Simulation summary

| Formula | Space group | Case | Functional | Remark | Result | experimental value |
|---|---|---|---|---|---|---|
| SnSiO4 | Cmmm | +1% isotropic strain within the (010) plane | r2SCAN+rVV10 | - | volume per atom 10.0 Å3/atom | - |
| InGa2Al3N6 | Cm | -1.2% biaxial strain in the (010) plane | PBE+D3 | doubtful | hole effective mass (harmonic mean over directions) 0.902 m₀ | - |
| hexagonal WSi2 | P6422 | - | PET-OMat-S (machine-learned potential) | - | formation energy per atom -0.26 eV/atom | WSi2 (tetragonal, I4/mmm): formation enthalpy -22.4 kcal/mol |
| SnSi5 | P3m1 | +2.4% biaxial strain in the (0001) plane, other dimensions held | r²SCAN | - | wavenumber of the lowest-lying optical phonon at the Brillouin zone centre (negative if imaginary) 74.34 cm-1 | - |
| beta-Si3N4 | - | relaxed from P63 | PBE+D3 | doubtful: it includes the strain energy of another functional's geometry | formation energy per atom -1.26 eV/atom | formation enthalpy -828 kJ/mol (powder, 298.15 K, fluorine combustion calorimetry) |
| AlBP2 | Pmn21 | - | HSE06@PBE | - | calculated band gap 1.16 eV | - |
| Co3NiSi8 | Pm-3m | - | SevenNet-0 (machine-learned potential) | - | volume per atom 13.0 Å3/atom | - |
| Ge2Sc2Te5 | P-3m1 | - | PET-OMat-S (machine-learned potential) | - | volume per atom 30.2 Å3/atom | - |
| ZrGeH3 | Cmcm | constrained to the ZrPbH3 lattice | PBEsol | - | density of states within about 0.2 eV of the Fermi energy 0.209 states/eV per atom | - |
| GaAl3As4 | Cm | ordered, space group Cm, 46% unlike pairs | r²SCAN | doubtful: it includes the strain energy of another functional's geometry | formation energy per atom -0.59 eV/atom | - |
| ZrTi3N4 | Cmmm | +2% [100] uniaxial strain | r²SCAN | - | density of states within about 0.4 eV of the Fermi energy 0.399 states/eV per atom; total energy per atom referenced to zero strain 5.088 meV per atom; uniaxial stress σ (positive in tension) 8.122 GPa | - |
| Ga4PAs3 | R3m | +1% biaxial strain in the (0001) plane, other dimensions held | PBE | - | total energy per atom referenced to zero strain 2.072 meV per atom; direction-averaged in-plane stress σip (positive for tension) 1.564 GPa | - |
| wurtzite AlP | P63mc | - | PBE | - | wavenumber of the lowest-lying optical phonon at the Brillouin zone centre (negative if imaginary) 105.3 cm-1 | - |
| Sc2TiBiO6 | R3 | - | PBEsol | - | stiffness matrix element C44 61.70 GPa; highest spin magnetic moment among all atomic sites 0.311 μ_B | - |
| GeSSe | C2 | C2-type ordering | PBEsol | - | volume per atom 25.2 Å3/atom | - |
| WMo | Cmmm | +4.5% isotropic strain within the (010) plane | EAM (force field) | - | volume per atom 16.6 Å3/atom | - |